Simulation summary

hexagonal Cs5SeCl3 (P-62m); LDA; V/N 54 Å^3/atom
tetragonal CrW2O9 (P4/mmm), in the unit cell of W2MoO9; LAK; magnetic moment per atom 0.0 μB/atom
orthorhombic NbPb2ScO6 (Pmm2), +0.8% [010] uniaxial strain; PBEsol (remark: doubtful); m_h* (harmonic average over directions) 0.524 m_e
AlBiFe2O6 (C2/m); PBEsol (remark: not the ground state); ΔH_f -1.3 eV/atom
rhombohedral SnTi2MnO6 (R3); PBE; calculated bandgap energy 1.2 eV
wurtzite InSb; PBE; unit-cell edge length a 4.681 angstrom; lattice constant c 7.700 angstrom; volumetric mass density 5.377 g/cm³; mean distance to the closest neighbouring atom 2.871 angstrom; shortest Sb–X distance (X in the first shell) 2.871 angstrom; first-shell Sb bond distance (max.) 2.881 angstrom [experimental value: InSb (P63mc): a = 4.571, c = 7.522 Å (nanostructure, X-ray diffraction); InSb (cubic, F-43m): density = 5.78 g/cm³]
orthorhombic Co2ReMoP2 (Pmn21); rSCAN; mean density of states in a window of roughly ±0.4 eV centred on E_F 0.698 states/eV per atom
K8SeS3 (Pm-3m); PET-OMat-S (machine-learned potential); min. optical phonon freq. at Γ (imag. as negative) 64.05 cm^-1
monoclinic Ni3PtGeSi3 (Pm), -1.2% equibiaxial strain in (010); PET-OMat-S (machine-learned potential); E(ε) − E(0) 1.454 meV per atom; half-trace of the in-plane stress tensor (compression negative) -1.416 GPa
hexagonal ZrHfN2 (P-6m2); LDA (remark: doubtful: it includes the strain energy of another functional's geometry); ΔH_f -2.2 eV/atom
InNaCs2F6 double perovskite; HSE06@PBE; calculated bandgap energy 7.5 eV
rhombohedral VTiO3 (R-3), -1% equibiaxial strain in (11-20); PBE; magnetic moment per atom 0.0 μB/atom
trigonal Mg3SSeTe (P3m1); PET-OMat-S (machine-learned potential); ΔH_f -1.1 eV/atom
AlBN2 (P-6m2), at 2 GPa; PW91; CBM effective mass 0.68 m_e
monoclinic Sn2Zn3Ag3 (Pm), -0.5% equibiaxial strain in (010); MACE-MPA-0 (machine-learned potential); V/N 20 Å^3/atom
orthorhombic ZnMnCdTe3 (Imm2); LDA; magnetic moment per atom 0.8 μB/atom
cubic TaScSn2O6 (Fm-3m), at a pressure of 20 GPa; r2SCAN; V/N 12 Å^3/atom
hexagonal NaS (P-62m), at a pressure of 6 GPa; LDA; enthalpy relative to the P63/mmc phase 24.89 meV per atom
CoNiV4O12 (C2); r2SCAN; maximum local spin moment 1.680 μ_B
Mg3ZnSSe3 (R3m); LDA (remark: doubtful: it includes the strain energy of another functional's geometry); ΔH_f -1.1 eV/atom
orthorhombic SeBr4 (P212121); PBE+D3(BJ); calculated bandgap energy 1.5 eV
tetragonal Nb2CN (P4/mmm), +0.5% equibiaxial strain in (001); PET-OMAD-S (machine-learned potential); V/N 11 Å^3/atom
B6P (R-3m); RPBE+D3; calculated minimum direct band gap 2.509 eV
monoclinic AlGaInAs3 (Cm); HSE06; calculated bandgap energy 1.4 eV
AlB2N2P (Cm); PBEsol; mean electronic dielectric constant ε_∞ 6.010; directionally averaged long-wavelength refractive index 2.452
trigonal GeSi2 (P-3m1), +2% equibiaxial strain in (0001); PBE; min. optical phonon freq. at Γ (imag. as negative) 72.79 cm^-1
trigonal Si3CGe2 (P3m1), +1.5% equibiaxial strain in (0001); LDA (remark: doubtful); mean density of states in a window of roughly ±0.2 eV centred on E_F 0.117 states/eV per atom
cubic FeMgCaH6 (F-43m), (110)-plane biaxial strain: +1.5%, cell clamped out of plane; PBEsol; mean distance to the closest neighbouring atom 1.753 angstrom; shortest Ca–X distance (X in the first shell) 2.354 angstrom; first-shell Ca bond distance (max.) 2.388 angstrom
cubic SnSiO4 (F-43m); PBE; V/N 23 Å^3/atom
cubic V2AlO4 (Fd-3m), relaxed from Imma; PBEsol (remark: not the ground state; doubtful); ΔH_f -2.4 eV/atom
trigonal Ga4TeSeS2 (P3m1); GW (G0W0@PBE); calculated minimum direct band gap 1.293 eV
wurtzite GaN, -1% equibiaxial strain in (0001); PBE; unit-cell edge length a 3.186 angstrom; lattice constant c 5.267 angstrom; volumetric mass density 6.005 g/cm³; mean distance to the closest neighbouring atom 1.955 angstrom; shortest Ga–X distance (X in the first shell) 1.955 angstrom; first-shell Ga bond distance (max.) 1.972 angstrom [experimental value: unstrained GaN (hexagonal, P63mc): a = 3.189, c = 5.186 Å; unstrained GaN (wurtzite, P63mc): density = 6.15 g/cm³]